Computed values

AsBeGeP [R3m] / PBEsol / lowest optical phonon frequency at Γ (imaginary shown as negative): 79.57 cm⁻¹
Bi2SbScSe2Te4 [Pm], freestanding sheet, 2-layer slab / SevenNet-0+D3(BJ) (machine-learned potential) / cleaving energy: 0.43 J/m²
GeN2OSi [Cm], (010)-oriented surface, film 9.0 angstroms in thickness / HSE06 / EA: 4.25 eV
HLaO [P4/nmm], N_O defect, 12.5% N doping / PBE0 (remark: doubtful) / theoretical width of the largest electronic gap close to E_F: 2.022 eV
Fe3Au5 [P2/m] / LDA / average distance d_avg from Au to the 12 nearest atoms: 2.777 Å
ZrTiB4 [Immm] / r2SCAN / D(E) averaged from about 0.4 eV below to about 0.4 eV above E_F: 0.114 states/eV per atom
AuLa2Pt3SiSn3 [P1] / PBEsol / average distance d_avg from Sn to the 4 nearest atoms: 2.687 Å
GeMg4Si [R-3m], Ge_Si (q = 0) defect, biaxially strained by +1.6% in the (0001) plane ({111} in cubic notation), cell of 24 atoms, elemental reference states / PBE / formation energy: -0.36 eV
Ag, (110)-oriented surface, film 5.7 angstroms in thickness / rev-vdW-DF2 / WF: 4.45 eV; vs experiment: work function = 4.25 eV ((110) face)
IrNb3 [Pm-3n], Va_Nb (q = 0) defect, in the iridium-rich limit, using a cell of 32 atoms / r2SCAN / formation energy: 2.65 eV
AsFeSb [Pmn2_1] / PBE / volume: 17.8 Å^3/atom
Hf3O8Zr [Pmm2], Va_O (q = 0) defect (site 6 of 6), supercell of 24 atoms / PW91 / theoretical width of the largest electronic gap close to E_F: 2.446 eV / theoretical gap between the highest occupied and lowest unoccupied levels: 1.234 eV
MgO3Si [C2/m], (100)-oriented surface, film 15.6 angstroms in thickness / HSE06@PBE / theoretical bandgap: 4.94 eV; vs experiment: bulk MgO3Si (enstatite, Pbca): band gap = 8.8 eV (300 K, normal-incidence specular reflectance)
zinc-blende GaAs [F-43m], (110) surface, 16.0 Å film / r2SCAN / EA: 3.95 eV; vs experiment: electron affinity = 4.07 eV (single crystal, (110) face, photoelectric threshold minus gap)
L12 LaPd3 [Pm-3m] / SevenNet-0 (machine-learned potential) / formation enthalpy: -0.79 eV per atom
SbScSeTe2 [R3m], freestanding sheet, 3-layer slab / PBE+D3(BJ) / average nearest-neighbor distance: 2.873 Å / height difference Δz between the highest and lowest atoms: 26.60 Å / average layer spacing d_avg: 9.832 Å
Al2AsSb [P-4m2], Ge substituting for As, 1 in 8 / PBEsol / unit-cell parameter a: 4.180 Å / length of lattice vector c: 5.937 Å / average bond length at the dopant site (4 nearest neighbors): 2.472 Å / relative change in mean atomic volume: 0.155 %
GeSb2Se4 [R3m] / rev-vdW-DF2 / formation enthalpy: -0.25 eV per atom
Ba3Zr2O7 [I4/mmm], Cl substituting for O (site 3 of 3), 1 in 14 / r2SCAN / unit-cell parameter a: 4.225 Å / length of lattice vector c: 22.51 Å / d_avg (doped site to nearest atom): 2.699 Å / relative change in mean atomic volume: 4.016 %
Al2Cu [P-3m1], (10-10)-oriented surface, film 4.9 angstroms in thickness / PBEsol / average nearest-neighbor distance: 2.433 Å / slab thickness between the outermost nuclei: 3.590 Å / smallest interatomic separation: 2.425 Å
InCu7O4 [C2/m] / PBE0 / theoretical width of the largest electronic gap close to E_F: 1.836 eV / theoretical gap between the highest occupied and lowest unoccupied levels: 1.836 eV
Cd2MgO3 [P-3m1], (10-10)-oriented surface, film 11.2 angstroms in thickness / PBE / WF: 5.08 eV
CaGa2Sb2 [R-3m], (11-20) surface, 6.5 Å film / LDA (remark: doubtful) / WF: 4.27 eV
SeTeZn2 [P3m1], Zn_Te (q = 0) defect, relative to the pure elements, supercell of 36 atoms / LDA (remark: doubtful: it includes the strain energy of another functional's geometry) / formation energy: 3.40 eV
Hg2ZnTe3 [Imm2], (010) surface, 20.6 Å film / r2SCAN / ionisation energy: 5.16 eV
InN4Sc3 [R-3m], (11-20)-oriented surface, film 8.0 angstroms in thickness / PBEsol / average nearest-neighbor distance: 2.142 Å / slab thickness between the outermost nuclei: 6.512 Å / smallest interatomic separation: 2.049 Å
Ca2Si [Fm-3m] / MACE-MPA-0+D3(BJ) (machine-learned potential) / bulk modulus B_0: 49 GPa
Br5Mg4P [P-62m], (10-10)-oriented surface, film 20.4 angstroms in thickness / PBE+D3(BJ) (remark: doubtful: it includes the strain energy of another functional's geometry) / E_surf: 0.21 J/m²
bronze-phase O2Ti, (001)-oriented surface, film 19.0 angstroms in thickness / LDA / ionisation energy: 7.28 eV; vs experiment: O2Ti (P42/mnm): ionisation energy = 7.36 eV (single crystal, (001) face, photoelectron spectroscopy)
ZrSnSe4 [P2/m], sheet, 1 layer / LDA / D(E) averaged from about 0.2 eV below to about 0.2 eV above E_F: 0.232 states/eV per atom
Bi2Sb4Se6Te3, S_Se defect (next to 3 Sb) in a sheet, sublattice concentration 1/12 / PET-OMAD-S (machine-learned potential) / substitution energy E_sub: 0.07 eV
MnNiSeTe [P3m1], (11-20) surface, 3.9 Å film / PBEsol (remark: doubtful) / magnetization M: 0.77 μB/atom